NaSn2As2 (space group No. 166) was studied in revTPSS, where its density of states within about 0.2 eV of the Fermi level equals 0.317 states/eV per atom. Within PBEsol+D3, C20H20F6O4PS12 (space group No. 2) is found to have a density of states within about 0.4 eV of the Fermi level of 0.069 states/eV per atom. Within MACE-MPA-0+D3(BJ) (machine-learned potential), Sn2TeSe6 (space group No. 162) is found to have an elastic constant C44 of 7.19 GPa and a Poisson's ratio (Hill average) of 0.293. CS14 (space group R-3m) (+3% biaxial strain in the (0001) plane) was studied in HSE06+D3, where its electron effective mass equals 0.71 m_e. Within PBEsol, ScAgZnAl (space group No. 216) is found to have a bulk modulus of 101 GPa. Cd2HgZnS4 (space group P1) was studied in Stillinger-Weber (force field), where its volume equals 23.6 Å³/atom. Within rev-vdW-DF2, WSTe (space group P63mc) is found to have an elastic constant C33 of 60.19 GPa, an elastic constant C44 of 21.73 GPa and a Poisson's ratio (Hill average) of 0.192. Fe3MnPtNi7 (space group No. 47) was studied in PBEsol+DMFT, where its largest lasting moment of a d shell in the paramagnet equals 3.635 μB and its largest instantaneous moment of a d shell equals 3.788 μB. Within GLLB-SC, ordered Ga0.75Al0.25N (space group No. 156) (+0.8% uniaxial strain along [0001]) is found to have an electron effective mass of 0.22 m_e. Within DD-r2SCANH, BeGa2SiN4 (space group No. 121) is found to have a calculated smallest direct gap of 5.455 eV. C5H16N2O10P2 (space group P-1) (at 1 GPa) was studied in rVV10, where its volume equals 8.4 Å³/atom. Measurements on C5H16N2O10P2 (P-1) at ambient pressure find a volume of 8.76 Å³/atom (193 K, diffraction). Within LDA, CsYMnCl6 (space group No. 162) is found to have a largest spin moment on one atom of 4.297 μB.